Calculated properties

When tetragonal TiTa2Ru3 [P4/mmm, No. 123] is calculated with HSE06 (remark: doubtful: it includes the strain energy of another functional's geometry), the enthalpy of formation is -0.63 eV/atom.
We ran HSE06+D3(BJ) on α-arsenic (-3% uniaxial strain along [11-20], other dimensions held) (remark: without LO-TO splitting) and found that its highest phonon wavenumber at q = 0 (without LO–TO splitting) is 263 1/cm. As measured, unstrained As (A7, R-3m) has a highest zone-centre phonon of 257 cm⁻¹ (A1g mode, approximate, Raman spectroscopy).
We ran PBEsol on hexagonal YCuSn [P6_3mc, No. 186] (remark: without LO-TO splitting) and found that its highest phonon wavenumber at q = 0 (without LO–TO splitting) is 196 1/cm.
We ran WC on tetragonal ZrTi3Cu4 [P4mm, No. 99] (on the lattice of ZrTi3Au4) and found that its density of states within about 0.2 eV of the Fermi energy is 0.740 states/eV per atom.
We ran PBEsol on Ra2LaAsO6 [Fm-3m] and found that its CBM effective mass is 0.57 m_0.
When Ruddlesden-Popper Sr3Fe2O6 [I4/mmm, No. 139] is calculated with BEEF-vdW (remark: not the ground state), the density of states within about 0.4 eV of the Fermi energy is 0.414 states/eV per atom, the near-EF spin polarization is -71.74 % and the largest on-site spin moment is 3.494 Bohr magnetons.
We ran EAM (force field) on orthorhombic Zr2Co2Ag [Immm, No. 71] (+1.5% biaxial strain in the (001) plane) (remark: doubtful: it relaxed to a cell whose proportions differ from the given one's by over 8%; without LO-TO splitting) and found that its highest phonon wavenumber at q = 0 (without LO–TO splitting) is 296 1/cm.
When Ca4PBiBr2 [P2/m] is calculated with r²SCAN+SOC, the computed bandgap energy is 0.84 eV.
When orthorhombic In2Ga3AlP6 [Pmm2, No. 25] is calculated with GFN1-xTB (tight binding), the bulk modulus is 72 GPa.
When monoclinic Sc2Hf2O7 [C2/m, No. 12] is calculated with PBEsol (remark: doubtful), the CBM effective mass is 0.62 m_0.
We ran PBEsol+DMFT on WVSi4 [P4/nmm] and found that its computed bandgap energy is 0.00 eV.
When monoclinic aluminum antimonate (AlSbO4) [P2_1/c, No. 14] (on the lattice of ScSbO4) is calculated with r2SCAN (remark: without LO-TO splitting), the highest phonon wavenumber at q = 0 (without LO–TO splitting) is 681 1/cm.
When Ta6Te3S [Amm2] (-3% uniaxial strain along [010], other dimensions held) is calculated with HISS+SOC, the density of states within about 0.2 eV of the Fermi energy is 0.419 states/eV per atom.
When tetragonal AgLa3Y2 [P4/mmm, No. 123] is calculated with SevenNet-0 (machine-learned potential), the lowest ω_opt(Γ) (< 0 if imaginary) is 21.81 1/cm.
When rhombohedral Pb4Se3Te [R-3m, No. 166] is calculated with PET-MAD-S 1.6 (machine-learned potential), the lowest ω_opt(Γ) (< 0 if imaginary) is 31.37 1/cm.
When rhombohedral Hg3Zn4Se7 [R3, No. 146] is calculated with PET-OMat-S (machine-learned potential), the enthalpy of formation is -0.48 eV/atom.
We ran WC on rhombohedral HgBiAs [R3m, No. 160] and found that its density of states within about 0.2 eV of the Fermi energy is 0.387 states/eV per atom and its average band velocity magnitude at EF is 9.230 10⁵ m/s.
When cubic HfPdCuIn [F-43m, No. 216] (+4.5% biaxial strain in the (110) plane) is calculated with SevenNet-l3i5 (machine-learned potential), the lowest ω_opt(Γ) (< 0 if imaginary) is 34.53 1/cm.
We ran HSE06 on tetragonal Sr4GeS5 [I4, No. 79] (at 4 GPa) and found that its computed bandgap energy is 2.85 eV.
When Ca8Cd3Ag [P422] (on the lattice of Ca8Zn3Ag) is calculated with PBEsol (remark: without LO-TO splitting), the highest phonon wavenumber at q = 0 (without LO–TO splitting) is 183 1/cm.
When orthorhombic CsRbPb2I6 [Pmn2_1, No. 31] is calculated with r2SCAN (remark: without LO-TO splitting), the highest phonon wavenumber at q = 0 (without LO–TO splitting) is 117 1/cm.
When CdSiO3 [Ibam] is calculated with r2SCAN, the D_calc is 4.688 g/cm³, the average distance from each atom to its closest neighbor is 1.735 angstrom, the a-axis lattice constant is 9.498 angstrom, the lattice parameter b is 9.850 angstrom, the lattice constant c is 5.709 angstrom and the mean distance between the cadmium site and the 4 closest atoms is 2.171 angstrom. In experiments on CdSiO3 (orthorhombic), the density is 4.93 g/cm³ (298 K).
We ran HSE06+D3 on CdI2-type vanadium diiodide [P-3m1, No. 164] (+1.5% uniaxial strain along [1-100]) and found that its computed bandgap energy is 3.54 eV.
When monoclinic Ag2Sc2S3Se [C2, No. 5] is calculated with r2SCAN, the shortest bond length from Se to its first coordination sphere is 2.566 angstrom and the largest Se–ligand distance in the first coordination shell is 2.688 angstrom.
We ran HSEsol on BeSnSb2 [I-42d] and found that its mean atomic volume is 27.2 Å³ per atom.
We ran DD-r²SCANH on rhombohedral Cd2HgZn2S5 [R3m, No. 160] and found that its computed smallest direct gap is 2.067 eV.
When CaAuAs [P63mc] is calculated with PBEsol, the bulk modulus is 64 GPa.
We ran WC on orthorhombic Rb2AuCl [Cmcm, No. 63] and found that its mean atomic volume is 35.3 Å³ per atom.
When tetragonal yttrium orthovanadate (YVO4) [I4_1/amd, No. 141] (at 1.5 GPa) is calculated with PET-OMAD-S+D3(BJ) (machine-learned potential), the isotropic average of the lattice thermal conductivity tensor at 300 K is 7.872 W/m·K, the κph(300 K) perpendicular to the c axis is 6.623 W/m·K, the lattice thermal conductivity parallel to c (300 K) is 10.37 W/m·K and the average lattice thermal conductivity of the isotopically pure crystal at 300 K is 7.880 W/m·K. Measurements on YVO4 (I41/amd) find a thermal conductivity of 9.5 W/(m K) (single crystal, along c, undoped, approximate literature average). Measurements on YVO4 (I41/amd) at ambient pressure find a thermal conductivity of 8.9 W/(m K) (in the basal plane, 295 K, quasi-one-dimensional flash method).
We ran SevenNet-l3i5+D3(BJ) (machine-learned potential) on trigonal beryllium selenide (BeSe) [P-3m1, No. 164] and found that its lowest ω_opt(Γ) (< 0 if imaginary) is 80.97 1/cm.
We ran r²SCAN+SOC on tetragonal TaPd2Cu [I4/mmm, No. 139] and found that its enthalpy of formation is -0.32 eV/atom.
We ran WC on Rh4AgLi [Pmmm] (+3.6% shear strain between [010] and [001]) and found that its density of states within about 0.2 eV of the Fermi energy is 1.216 states/eV per atom, its strain energy per atom is 5.497 meV per atom and its τ is 3.523 GPa.